Computed values

- TiFeAl2 in I4/mmm: DFT (r2SCAN) largest site-resolved magnetic moment 2.28 Bohr magnetons, volume magnetization μ0M 0.00 T, abs((N_↑ − N_↓)/(N_↑ + N_↓)) at EF 0.00 %, FM stabilisation energy against the most favourable competing order -221 meV per magnetic atom
- tellurite (TeO2): hybrid DFT (HSE06) calculated energy band gap 3.34 eV; vs experiment: optical gap = 3.7 eV (optical absorption)
- Cu2PtRuO5 in P2/m: DFT (r2SCAN) mass density 7.42 g/cm^3, formation energy with respect to competing phases 215 meV atom⁻¹, energy of cohesion 4.43 eV atom⁻¹, DOS at the Fermi level 0.53 per eV per atom
- MnZn3 in P6_3/mmc: DFT (r2SCAN) largest site-resolved magnetic moment 3.75 Bohr magnetons, volume magnetization μ0M 0.76 T, abs((N_↑ − N_↓)/(N_↑ + N_↓)) at EF 33 %, FM stabilisation energy against the most favourable competing order 24 meV per magnetic atom; vs experiment: MnZn3 (α): ordered moment = 2.5 μB (for Mn, neutron diffraction)
- CaAg2HfO4 in C2/c: DFT (r2SCAN) calculated minimum direct energy gap 2.69 eV
- NiSi2O5 in Pbcm: r2SCAN+U volume per atom 11.8 Å3/atom
- Be3As2 in Ia-3: DFT (r2SCAN) mass density 3.95 g/cm^3, formation energy with respect to competing phases 41 meV atom⁻¹, energy of cohesion 3.57 eV atom⁻¹
- Cr5Po2Te6 in P-3m1: DFT (r2SCAN) calculated energy band gap 0.00 eV